First-principles data

[GGA-PBEsol] Fe2Ga3 (P-3m1): density of states within about 0.2 eV of the Fermi level = 0.708 states/eV per atom, spin polarisation near the Fermi level = -57.91 %, shear modulus (Hill average) = 61.15 GPa, Young's modulus (Hill average) = 157.3 GPa, elastic constant C11 = 205.9 GPa, elastic constant C12 = 108.7 GPa
[WC] Fe4PtPd3 (C2/m): density of states within about 0.2 eV of the Fermi level = 0.642 states/eV per atom, spin polarisation near the Fermi level = -54.09 %, largest spin moment on one atom = 2.929 μB
[r²SCAN+rVV10] Fe6AlGe (P4/mmm): density of states within about 0.2 eV of the Fermi level = 0.428 states/eV per atom, spin polarisation near the Fermi level = 11.29 %, largest spin moment on one atom = 2.642 μB
[r²SCAN-L] K2BaIrO5 (Immm), under 8 GPa pressure: density of states within about 0.2 eV of the Fermi level = 0.636 states/eV per atom
[rVV10+SOC] CePtSi (I41md), under 4.5 GPa pressure: density of states within about 0.2 eV of the Fermi level = 1.965 states/eV per atom
[HSE] MgPt5Sn (P4/mmm): density of states within about 0.2 eV of the Fermi level = 0.487 states/eV per atom
[r²SCAN] Hf3FeNi2 (P4/mmm): density of states within about 0.2 eV of the Fermi level = 0.727 states/eV per atom
[MVS] Ni2PdSn2 (P3m1): density of states within about 0.2 eV of the Fermi level = 0.437 states/eV per atom
[GGA-PBEsol] CaAg6Ge2 (P4/mmm): density of states within about 0.2 eV of the Fermi level = 0.278 states/eV per atom
[SCAN] BaScGeF (P4/nmm), keeping the BaAlGeF lattice: density of states within about 0.2 eV of the Fermi level = 0.367 states/eV per atom
[rVV10] UPSe (P4/nmm): density of states within about 0.2 eV of the Fermi level = 1.479 states/eV per atom, spin polarisation near the Fermi level = 84.23 %, largest spin moment on one atom = 2.094 μB [expt.: ordered moment 1.35 μB (for U, 4 K, neutron powder diffraction)]
[DFT-LDA] In3Te4 (R-3m), +2.25% shear strain between [11-20] and [0001]: density of states within about 0.2 eV of the Fermi level = 0.213 states/eV per atom
[GGA-PBEsol] IrPt (I41/amd): density of states within about 0.2 eV of the Fermi level = 1.158 states/eV per atom, mean Fermi velocity = 4.448 10⁵ m/s, shear modulus (Hill average) = 154.3 GPa, Young's modulus (Hill average) = 402.1 GPa, elastic constant C11 = 502.9 GPa, elastic constant C12 = 261.5 GPa
[MN12-SX] Ga3AlPSb3 (R3m), (0001) biaxial strain, ε = +1%: density of states within about 0.2 eV of the Fermi level = 0.026 states/eV per atom
[r²SCAN] VCu8 (I4/mmm), +4.5% [001] uniaxial strain (remark: not the ground state): density of states within about 0.2 eV of the Fermi level = 0.399 states/eV per atom, spin polarisation near the Fermi level = 21.82 %, largest spin moment on one atom = 2.091 μB, energy relative to the unstrained cell = 7.103 meV/atom, uniaxial stress, positive in tension = 4.667 GPa
[WC] Ta4Mn (I4/m): density of states within about 0.2 eV of the Fermi level = 0.857 states/eV per atom